First-principles data

HgCaNa2Sb2 [Pmc21, orthorhombic]
functional: r2SCAN+rVV10
gap slope with pressure: 57.7 meV/GPa
calculated gap slope with log volume: -2.01 eV
calculated least direct gap slope with log volume: -2.07 eV
hydrostatic bulk modulus: 34.8 GPa

Nb2CSe2 [P-3m1, trigonal]
functional: HSE06 hybrid DFT
calculated band gap: 0.0 eV

In3Fe2Ca [Cmcm, orthorhombic]
functional: r2SCAN meta-GGA
mean Bader charge (Ca): 1.38 e
mean Bader charge (Fe): -0.16 e
mean Bader charge (In): -0.35 e

AlBaSi4O3N5 [Cmc21, orthorhombic]
functional: r2SCAN meta-GGA
volume: 13 Å³/atom
experiment: volume = 13.17 Å³/atom (298 K, diffraction)

IrRhRuNi [R3m, rhombohedral]
functional: r2SCAN meta-GGA
volume: 13 Å³/atom

CuTe2Cl [P21/c, monoclinic]
functional: r2SCAN+rVV10
electrons per atom (filled shells, Cu 3d): 9.8
band centre from the valence band top (filled shells, Cu 3d): -1.54 eV
electrons per atom (filled shells, Te 5s): 1.9
band centre from the valence band top (filled shells, Te 5s): -11.44 eV
electrons per atom (filled shells, Te 5p): 4.0
band centre from the valence band top (filled shells, Te 5p): -3.17 eV

Al4Ga5Zn2 [P-1, triclinic]
functional: r2SCAN meta-GGA
calculated band gap: 0.0 eV

C16H12Cl4N2O2 [C2/c, monoclinic]
functional: r2SCAN+rVV10
nearest neighbours (H–N): 1.03 Å
nearest neighbours (C–H): 1.08 Å
nearest neighbours (C–O): 1.26 Å
nearest neighbours (C–C): 1.37 Å
nearest neighbours (C–Cl): 1.73 Å

U4LuO4S5 [I4/mmm, tetragonal]
functional: r2SCAN meta-GGA
mean Bader charge (Lu): 1.99 e
mean Bader charge (U): 2.36 e
mean Bader charge (O): -1.28 e
mean Bader charge (S): -1.25 e

SnS2O6F2 [P21/c, monoclinic]
functional: r2SCAN+rVV10
mean Bader charge (Sn): 1.66 e
mean Bader charge (S): 4.08 e
mean Bader charge (O): -1.39 e
mean Bader charge (F): -0.73 e

Al2NiCl8 [C2/c, monoclinic]
functional: r2SCAN+U+rVV10
mean electron effective mass: 49.00 m_e

CuPt3Sc4 [R-3m, rhombohedral]
functional: r2SCAN meta-GGA
wavelength (dip in reflectance): 430 nm
reflectance (dip in reflectance): 18 %